First-principles data

crystal	space group	system	theory	remark	result	measured
BaFe2P2O8	P-1, #2	under uniaxial strain of +0.8% in the [010] direction	r2SCAN	-	lattice parameter b 4.832 Å	-
ScAl3O6	Cm	-	optB86b-vdW	doubtful: it includes the strain energy of another functional's geometry	formation energy from the elements -3.30 eV per atom	-
Zr3Sn3N8	R3	-	revTPSS	doubtful	directionally averaged hole effective mass (harmonic mean) 3.064 m_0	-
wurtzite zinc(II) oxide	-	biaxial ε∥ = -3%, (0001) plane	GW (G0W0 from PBE)	-	theoretical minimum direct band gap 1.921 eV	unstrained ZnO (P63mc): band gap = 3.37 eV (powder, 10 K, photoluminescence)
PtWSe2Te2	Pm, #6	-	TPSS	-	density of states within about 0.2 eV of the Fermi energy 0.373 states/eV per atom	-
In2AlAs3	I-4m2, #119	using the In2AlP3 cell parameters	PBE0@PBE	-	theoretical minimum direct band gap 2.355 eV	-
WTiAl10	P312, #149	-	PET-OMat-S (machine-learned potential)	without LO-TO splitting	highest-frequency Γ mode without LO–TO splitting 373 cm^-1	-
Sc2InGaO6	P-3m1, #164	-	PBEsol	without LO-TO splitting	highest-frequency Γ mode without LO–TO splitting 655 cm^-1	-